Simulation summary

PdNi6Cu2Sn3 (P-3m1), 3 GPa by PET-MAD-S 1.6 (machine-learned potential) => atomic volume 13 Å³ per atom
Cu2In2S3Se (C2), +0.5% [010] uniaxial strain by DFT (PBEsol) => atomic volume 22 Å³ per atom
ordered Hf0.5Ti0.5O2 (Pmc2_1), +0.75% (100) biaxial strain by r2SCAN meta-GGA => atomic volume 19 Å³ per atom
SnSi2Ge3 (Cc), +0.75% (001) biaxial strain by GFN1-xTB (tight binding) => atomic volume 25 Å³ per atom
InAg7O4 (P2/m) by SevenNet-l3i5 (machine-learned potential) => atomic volume 19 Å³ per atom
TiSi2O6 (C2), +0.8% [010] uniaxial strain by PET-MAD-S 1.6 (machine-learned potential) => atomic volume 15 Å³ per atom
Nb2CSi (Pmmn) by DFT (PBE) => atomic volume 14 Å³ per atom
Zr3GeO8 (I-42m) by DFT (PBEsol) => atomic volume 11 Å³ per atom [experiment: volume = 10.91 Å³/atom (diffraction)]
Mg4STe3 (P-4m2) by PET-OMat-S (machine-learned potential) => atomic volume 31 Å³ per atom
Cd3CTe (Pmmm), at 1 GPa by PET-OMAD-S (machine-learned potential) => atomic volume 22 Å³ per atom
Ba2PdO3 (Immm), +3% (001) biaxial strain by DFT-LDA => atomic volume 17 Å³ per atom [experiment: unstrained Ba2PdO3 (Immm): volume = 17.39 Å³/atom (diffraction)]
K2PbSnH6 (P4/mmm) by r2SCAN meta-GGA => atomic volume 17 Å³ per atom
Nb3WO8 (P2/m), +1% (001) biaxial strain by r2SCAN meta-GGA => atomic volume 12 Å³ per atom
SrBaHfZrO6 (P4/mmm) by MACE-MPA-0 (machine-learned potential) => atomic volume 15 Å³ per atom
LuCrO3 (Pnma), at 3 GPa by PET-OMat-S+D3(BJ) (machine-learned potential) (remark: not the ground state) => atomic volume 11 Å³ per atom
Fe2P-type palladium silicide, +2.4% [1-100] uniaxial strain by LAK => atomic volume 15 Å³ per atom [experiment: unstrained Pd2Si (P-62m): volume = 13.94 Å³/atom (diffraction)]
SnGeSiO6 (P2) by DFT (PBE) => atomic volume 18 Å³ per atom
TiTa (Cmmm), -0.5% biaxial strain in the (010) plane by EAM (force field) => atomic volume 18 Å³ per atom
ordered In0.5Ga0.5As (Cm) by DFT-LDA => atomic volume 25 Å³ per atom
CuSnO2 (Imma), +1% biaxial strain in the (100) plane by DFT (PBEsol) => atomic volume 17 Å³ per atom
K2TaSbO6 (Fm-3m) by PBE+U => atomic volume 13 Å³ per atom
Ba10InAl10Sn (Pmm2) by MACE-MPA-0 (machine-learned potential) => atomic volume 33 Å³ per atom
Fe (I4/mmm) by PET-OMat-S (machine-learned potential) (remark: doubtful) => atomic volume 10 Å³ per atom [experiment: Fe (Im-3m): volume = 11.70 Å³/atom (8 K, diffraction)]
Li3SrScTe4 (P-43m) by DFT (PBE) => atomic volume 34 Å³ per atom
Mg (magnesium) (Fm-3m) by AM05 => atomic volume 23 Å³ per atom [experiment: Mg (P63/mmc): volume = 23.79 Å³/atom (diffraction)]
B1 yttrium nitride by DFT (PBE) => atomic volume 15 Å³ per atom [experiment: volume = 14.50 Å³/atom (diffraction)]
TaMoS4 (P-6m2), +1.5% (0001) biaxial strain by DFT-LDA => atomic volume 18 Å³ per atom
CuPt-ordered Ga0.5Al0.5As (R3m), 0.5 GPa by SevenNet-l3i5 (machine-learned potential) => atomic volume 24 Å³ per atom
NbZr2O6 (P-3m1), +2.4% biaxial strain in the (0001) plane by PET-OMat-S (machine-learned potential) => atomic volume 11 Å³ per atom
β′-MgAg by SevenNet-l3i5 (machine-learned potential) => atomic volume 19 Å³ per atom [experiment: volume = 18.16 Å³/atom (diffraction)]
PtIn2 (Fm-3m) by DFT-LDA => atomic volume 21 Å³ per atom [experiment: volume = 21.48 Å³/atom (diffraction)]
Hg3SeTe2 (P3m1) by PET-OMat-S (machine-learned potential) => atomic volume 35 Å³ per atom